DFT results

## rhombohedral Ba<sub>2</sub>PdIr<sub>3</sub>O<sub>12</sub> in R-3m
r²SCAN results
volume: 13.6 Å3/atom

## tetragonal C<sub>8</sub>H<sub>12</sub>O<sub>8</sub>Si in P-42<sub>1</sub>c
r2SCAN+rVV10 results
volume: 9.5 Å3/atom

## tetragonal Y<sub>2</sub>Ru<sub>5</sub>GeB<sub>2</sub> in P4/mbm
r²SCAN results
volume: 13.9 Å3/atom

## hexagonal Y<sub>8</sub>MnIn<sub>3</sub> in P6<sub>3</sub>mc
r²SCAN results
volume: 28.2 Å3/atom

## orthorhombic Li<sub>2</sub>AgIBr<sub>2</sub> in Cmc2<sub>1</sub>
r2SCAN+rVV10 results
volume: 27.9 Å3/atom

## K2ScUTe4 in P2/m
r2SCAN+rVV10 results
volume: 34.6 Å3/atom

## Au8In in I4/mmm
r²SCAN results
volume: 17.9 Å3/atom

## tetragonal Sc<sub>2</sub>PtAl<sub>8</sub> in P4/mmm
r²SCAN results
volume: 17.2 Å3/atom

## Pt9Ga3B4 in P-62c
r²SCAN results
volume: 13.5 Å3/atom
experimental value: volume = 13.21 Å³/atom (diffraction)

## triclinic C<sub>32</sub>H<sub>32</sub>N<sub>6</sub>O<sub>2</sub> in P-1
r2SCAN+rVV10 results
volume: 9.2 Å3/atom

## rhombohedral Hf<sub>2</sub>AlC in R-3m
r²SCAN results
volume: 16.5 Å3/atom

## orthorhombic ordered Ba<sub>0.5</sub>Sr<sub>0.5</sub>Pd in Pmc2<sub>1</sub>
r²SCAN results
volume: 28.9 Å3/atom

## trigonal Y<sub>4</sub>Co<sub>3</sub> in P-3
r²SCAN results
volume: 22.0 Å3/atom

## orthorhombic CaMgZn in Pbcm
r²SCAN results
volume: 24.6 Å3/atom

## Zn2OsCl8 in P-1
r2SCAN+rVV10 results
volume: 22.9 Å3/atom

## trigonal Mg<sub>3</sub>Pt<sub>2</sub>Zn<sub>4</sub> in P-3m1
r²SCAN results
volume: 15.2 Å3/atom

## SrZnF6 in P-1
r²SCAN results
volume: 13.1 Å3/atom

## VB3 in R-3m
r²SCAN results
volume: 7.8 Å3/atom

## Tl2NbBr2Cl4 in C2/m
r2SCAN+rVV10 results
volume: 27.9 Å3/atom

## monoclinic Na<sub>2</sub>CaPaS<sub>4</sub> in P2/m
r²SCAN results
volume: 23.6 Å3/atom

## PbCu2(TeO3)2Cl2 in P21
r²SCAN results
volume: 16.9 Å3/atom

## triclinic NaBaP<sub>3</sub>O<sub>9</sub>·3H<sub>2</sub>O in P-1
r²SCAN results
volume: 11.8 Å3/atom
experimental value: volume = 11.88 Å³/atom (diffraction)

## tetragonal RhCu<sub>2</sub>Al<sub>7</sub> in P4/mnc
r²SCAN results
volume: 15.0 Å3/atom

## hexagonal Mg<sub>2</sub>ZrZn<sub>6</sub> in P6/mmm
r²SCAN results
volume: 16.6 Å3/atom